First-principles data

Formula	Symmetry	Case	Functional	Remark	Result	measured
MnCo6P4	P-6m2	Ni substituting for Co (11-fold site), 16.7% Ni	GGA-PBEsol	-	lattice parameter a 6.466 Å; length of lattice vector c 3.278 Å; doped-site bond distance d<sub>avg</sub>, averaged over the 11 nearest neighbours 2.448 Å; ΔV<sub>atom</sub>/V<sub>atom</sub> 0.613 %	-
orthorhombic YWO<sub>4</sub>	#65	-	r²SCAN	-	lattice parameter a 6.800 Å; lattice constant b 6.941 Å; length of lattice vector c 3.299 Å; crystallographic density D<sub>x</sub> 7.182 g/cc; mean distance to the closest neighbouring atom 1.998 Å; min. internuclear distance 1.888 Å	-
tetragonal K<sub>4</sub>H<sub>3</sub>F	#139	-	r²SCAN	-	lattice parameter a 5.535 Å; length of lattice vector c 11.12 Å	-
PuGa3	P63/mmc	Pb substituting for Ga, 1 in 18	GGA-PBEsol	not the ground state	lattice parameter a 6.189 Å; length of lattice vector c 4.595 Å; doped-site bond distance d<sub>avg</sub>, averaged over the 12 nearest neighbours 3.049 Å; ΔV<sub>atom</sub>/V<sub>atom</sub> 2.744 %	-
monoclinic InAl<sub>7</sub>P<sub>4</sub>As<sub>4</sub>	#6	Ge<sub>P</sub> defect (site 2 of 4), 1 in 16	r²SCAN	-	lattice parameter a 6.882 Å; lattice constant b 3.974 Å; length of lattice vector c 13.12 Å; doped-site bond distance d<sub>avg</sub>, averaged over the 4 nearest neighbours 2.441 Å; ΔV<sub>atom</sub>/V<sub>atom</sub> 0.517 %	-
tetragonal SmVO<sub>4</sub>	#88	-	GGA-PBEsol	-	lattice parameter a 5.080 Å; length of lattice vector c 11.34 Å; crystallographic density D<sub>x</sub> 6.023 g/cc; mean distance to the closest neighbouring atom 1.836 Å; min. internuclear distance 1.722 Å	a = 5.109 Å (powder, X-ray diffraction)
LaNbO4	I41/a	Hf substituting for Nb, 1 in 8	r²SCAN	-	lattice parameter a 5.418 Å; length of lattice vector c 11.58 Å; doped-site bond distance d<sub>avg</sub>, averaged over the 4 nearest neighbours 1.977 Å; ΔV<sub>atom</sub>/V<sub>atom</sub> 0.087 %	-
Mo2Ru3Co3	P-6m2	-	r²SCAN	-	lattice parameter a 5.304 Å; length of lattice vector c 4.178 Å	-
tetragonal AuGeAs<sub>2</sub>	#122	Ga<sub>Au</sub> defect, 1 in 8	r²SCAN	-	lattice parameter a 5.817 Å; length of lattice vector c 11.19 Å; doped-site bond distance d<sub>avg</sub>, averaged over the 4 nearest neighbours 2.509 Å; ΔV<sub>atom</sub>/V<sub>atom</sub> -0.221 %	-
Cd3Hg3S5Se	P1	Ga substituting for Hg (site 1 of 3), 1 in 9	r²SCAN	-	lattice parameter a 4.207 Å; lattice constant b 8.405 Å; length of lattice vector c 9.349 Å; doped-site bond distance d<sub>avg</sub>, averaged over the 4 nearest neighbours 2.316 Å; ΔV<sub>atom</sub>/V<sub>atom</sub> -0.504 %	-
monoclinic Ba<sub>2</sub>ThAg<sub>2</sub>Se<sub>5</sub>	#12	Rb<sub>Ba</sub> defect, 1 in 6	r²SCAN	-	lattice parameter a 14.61 Å; lattice constant b 4.399 Å; length of lattice vector c 10.29 Å; doped-site bond distance d<sub>avg</sub>, averaged over the 7 nearest neighbours 3.480 Å; ΔV<sub>atom</sub>/V<sub>atom</sub> 0.409 %	-
FrK2CrO4	I-42m	-	r²SCAN	-	lattice parameter a 6.413 Å; length of lattice vector c 7.849 Å; crystallographic density D<sub>x</sub> 4.292 g/cc; mean distance to the closest neighbouring atom 2.129 Å; min. internuclear distance 1.706 Å	-
Zn3N2	Ia-3	Ge substituting for Zn, 1 in 24	r²SCAN	-	lattice parameter a 9.770 Å; doped-site bond distance d<sub>avg</sub>, averaged over the 4 nearest neighbours 1.907 Å; ΔV<sub>atom</sub>/V<sub>atom</sub> 1.672 %	-
MoIr3	P63/mmc	Ag substituting for Mo, 1 in 6	r²SCAN	-	lattice parameter a 5.511 Å; length of lattice vector c 4.421 Å; doped-site bond distance d<sub>avg</sub>, averaged over the 12 nearest neighbours 2.782 Å; ΔV<sub>atom</sub>/V<sub>atom</sub> 0.567 %	-
Ti2AgAl3	Cmmm	-	r²SCAN	-	lattice parameter a 3.955 Å; lattice constant b 12.42 Å; length of lattice vector c 3.919 Å; crystallographic density D<sub>x</sub> 4.910 g/cc; mean distance to the closest neighbouring atom 2.784 Å; min. internuclear distance 2.784 Å	-
tetragonal Ba<sub>2</sub>SrPd<sub>4</sub>Sn<sub>3</sub>	#115	-	GGA-PBEsol	-	lattice parameter a 4.744 Å; length of lattice vector c 11.12 Å	-
Pb2TeO5	P-1	-	HSE	-	lattice parameter a 5.887 Å; lattice constant b 7.455 Å; length of lattice vector c 7.711 Å	-
hexagonal WO3	P6/mmm	Ti substituting for W, 16.7% Ti	r²SCAN	-	lattice parameter a 7.394 Å; length of lattice vector c 3.810 Å; doped-site bond distance d<sub>avg</sub>, averaged over the 6 nearest neighbours 1.937 Å; ΔV<sub>atom</sub>/V<sub>atom</sub> 0.763 %	-
MgY4Ga3	P4/mmm	-	r²SCAN	-	lattice parameter a 5.097 Å; length of lattice vector c 7.252 Å	-
triclinic Sn<sub>5</sub>Ge<sub>6</sub>Si<sub>5</sub>	#1	-	r²SCAN	-	lattice parameter a 4.148 Å; lattice constant b 7.194 Å; length of lattice vector c 14.24 Å	-
triclinic Rb<sub>2</sub>Ba<sub>3</sub>Cu<sub>2</sub>Sb<sub>2</sub>S<sub>10</sub>	#2	-	HSE	-	lattice parameter a 7.413 Å; lattice constant b 8.863 Å; length of lattice vector c 9.328 Å	-
monoclinic BaCdSbBr	#12	-	GGA-PBEsol	-	lattice parameter a 8.437 Å; lattice constant b 4.867 Å; length of lattice vector c 13.38 Å; crystallographic density D<sub>x</sub> 5.597 g/cc; mean distance to the closest neighbouring atom 3.034 Å; avg. distance from Ba to its 6 NNs 3.326 Å	-
trigonal In<sub>2</sub>Ga<sub>2</sub>P<sub>3</sub>Sb	#156	-	r²SCAN	-	lattice parameter a 8.218 Å; length of lattice vector c 13.72 Å	-
tetragonal Y<sub>2</sub>Ir<sub>4</sub>CoSi<sub>3</sub>	#115	Pd<sub>Ir</sub> defect (site 1 of 3), 1 in 16	r²SCAN	-	lattice parameter a 4.081 Å; length of lattice vector c 9.940 Å; doped-site bond distance d<sub>avg</sub>, averaged over the 4 nearest neighbours 2.472 Å; ΔV<sub>atom</sub>/V<sub>atom</sub> 0.163 %	-
tetragonal Sr<sub>2</sub>IrAuC	#123	Ca<sub>Sr</sub> defect, 1 in 12	r²SCAN	-	lattice parameter a 5.459 Å; length of lattice vector c 3.832 Å; doped-site bond distance d<sub>avg</sub>, averaged over the 2 nearest neighbours 2.622 Å; ΔV<sub>atom</sub>/V<sub>atom</sub> -1.132 %	-
RbSr2BiO5	Immm	F substituting for O (6-fold site), 1 in 20	r²SCAN	-	lattice parameter a 4.291 Å; lattice constant b 6.338 Å; length of lattice vector c 11.65 Å; doped-site bond distance d<sub>avg</sub>, averaged over the 2 nearest neighbours 2.224 Å; ΔV<sub>atom</sub>/V<sub>atom</sub> 2.114 %	-
monoclinic MoB	#15	-	r²SCAN	-	lattice parameter a 3.147 Å; lattice constant b 8.489 Å; length of lattice vector c 3.084 Å	-
Ga7AlSe7S	P3m1	Hg substituting for Ga (site 4 of 7), 1 in 21	r2SCAN+D3(BJ)	-	lattice parameter a 3.755 Å; length of lattice vector c 31.66 Å; doped-site bond distance d<sub>avg</sub>, averaged over the 4 nearest neighbours 2.610 Å; ΔV<sub>atom</sub>/V<sub>atom</sub> -0.142 %	-
monoclinic SnGe<sub>5</sub>Se<sub>3</sub>Te<sub>3</sub>	#8	-	r²SCAN	-	lattice parameter a 14.93 Å; lattice constant b 4.109 Å; length of lattice vector c 12.15 Å	-
tetragonal Sr<sub>2</sub>Pd	#139	Au<sub>Pd</sub> defect, 1 in 9	r²SCAN	-	lattice parameter a 3.800 Å; length of lattice vector c 14.46 Å; doped-site bond distance d<sub>avg</sub>, averaged over the 8 nearest neighbours 3.262 Å; ΔV<sub>atom</sub>/V<sub>atom</sub> 0.408 %	-
orthorhombic Hf<sub>2</sub>WTiO<sub>8</sub>	#35	-	r²SCAN	-	lattice parameter a 6.684 Å; lattice constant b 6.752 Å; length of lattice vector c 6.248 Å; crystallographic density D<sub>x</sub> 8.442 g/cc; mean distance to the closest neighbouring atom 2.006 Å; min. internuclear distance 1.973 Å	-
tetragonal Ti<sub>2</sub>Ag	#139	Na<sub>Ag</sub> defect, 20% Na	r²SCAN	-	lattice parameter a 2.891 Å; length of lattice vector c 12.55 Å; doped-site bond distance d<sub>avg</sub>, averaged over the 12 nearest neighbours 3.001 Å; ΔV<sub>atom</sub>/V<sub>atom</sub> 2.368 %	-